{"compound": "Fe2CoNiB2", "space_group": "Cm", "method": "GGA-PBEsol", "N(E) within ~0.2 eV of EF [states/eV per atom]": 0.942, "spin polarization ratio near the Fermi energy [%]": -42.40, "largest local spin magnetic moment μ_spin [μ_B]": 1.923}
{"compound": "Ga", "space_group": "Cmce", "system": "-1% uniaxial strain along [010]", "lab value": "unstrained Ga (Cmce): band gap = 0 eV (a metal, no gap)", "method": "DFT-LDA", "theoretical E_gap [eV]": 0.00}
{"compound": "spinel CdGa2O4", "space_group": "Fd-3m, no. 227", "system": "+1% [110] uniaxial strain", "method": "GGA-PBE", "E_strained − E_unstrained [meV atom⁻¹]": 0.411, "σ (uniaxial, tension positive) [GPa]": 1.535}
{"compound": "Al2GaIn3N6", "space_group": "Cm, no. 8", "system": "-3% axial strain along [100] at fixed cross-section", "method": "GGA-PBEsol", "average nearest-neighbor distance [Å]": 1.942, "minimum distance from N to its nearest neighbors [Å]": 1.856, "largest N–ligand distance in the first coordination shell [Å]": 2.159}
{"compound": "InN3ScY", "space_group": "I4mm, no. 107", "system": "+1.5% equibiaxial strain in (110)", "method": "GGA-PBE", "a-axis lattice constant [Å]": 3.352, "length of lattice vector c [Å]": 14.38, "density [g/cm3]": 5.975, "average nearest-neighbor distance [Å]": 2.281, "minimum distance from Sc to its nearest neighbors [Å]": 2.221, "largest Sc–ligand distance in the first coordination shell [Å]": 2.400}
{"compound": "Mo3RuCo2Si3", "space_group": "P3m1", "method": "PET-OMat-S (machine-learned potential)", "single-crystal elastic constant C11 [GPa]": 261.2, "single-crystal elastic constant C12 [GPa]": 155.1, "single-crystal elastic constant C13 [GPa]": 145.1, "single-crystal elastic constant C33 [GPa]": 286.1, "single-crystal elastic constant C44 [GPa]": -40.25}
{"compound": "AsMn2PSe6", "system": "two-dimensional structure", "method": "HSE03", "theoretical E_gap [eV]": 0.00}
{"compound": "C2YZn3", "space_group": "P6/mmm, no. 191", "method": "r²SCAN+rVV10", "mean atomic volume [Å³/atom]": 12.7}
{"compound": "ordered Sn0.5Ge0.5", "space_group": "Pmma, no. 51", "system": "-0.8% [100] uniaxial strain", "method": "LAK", "E_strained − E_unstrained [meV atom⁻¹]": 0.507, "σ (uniaxial, tension positive) [GPa]": -0.654}
{"compound": "ordered Ga0.25Al0.75As", "space_group": "Pm, no. 6", "system": "applied [001]–[100] shear of +1.5%", "method": "PBEsol+D3(BJ)", "harmonic mean of the directional hole effective masses [mₑ]": 0.203}
{"compound": "InLi", "space_group": "Pm-3m, no. 221", "method": "GGA-PBE", "N(E) within ~0.2 eV of EF [states/eV per atom]": 0.313, "⟨vF⟩ [10⁵ m/s]": 12.22}
{"compound": "O2Ti", "space_group": "Fm-3m, no. 225", "system": "same cell size and shape as HfO2", "lab value": "O2Ti (TiO2(B)): band gap = 3.0 eV (n-type)", "method": "MS2", "theoretical E_gap [eV]": 1.45}
{"compound": "BeBiLi", "space_group": "P4/nmm, no. 129", "method": "PET-OMat-S (machine-learned potential)", "formation energy per atom [eV atom⁻¹]": -0.02}
{"compound": "Cu3In2Ni3Sb2", "space_group": "Pmm2, no. 25", "method": "LAK", "N(E) within ~0.2 eV of EF [states/eV per atom]": 0.356}
{"compound": "Mn4NaO7Sb", "space_group": "Cmc21, no. 36", "method": "PBE+U", "formation energy per atom [eV atom⁻¹]": -1.95}
{"compound": "C4MoTi2Zr", "space_group": "C2/m, no. 12", "system": "-0.5% equibiaxial strain in (001)", "method": "rSCAN", "N(E) within ~0.2 eV of EF [states/eV per atom]": 0.327}